Calculated properties

At the DFT-r2SCAN level, PtScLiSi (F-43m, no. 216) (+1% biaxial strain in the (001) plane) shows a cell volume per atom of 14.9 A^3/atom. According to DFT (LDA), CdNaP (P63/mmc, no. 194) has a cell volume per atom of 21.0 A^3/atom. According to vdW-DF-cx, L12 GaFe3 (Pm-3m, no. 221) has a cell volume per atom of 11.7 A^3/atom. In the lab, it shows a volume of 12.67 Å³/atom (diffraction). According to rVV10, SnHf2S4Te2 (Cm, no. 8) has a cell volume per atom of 27.9 A^3/atom.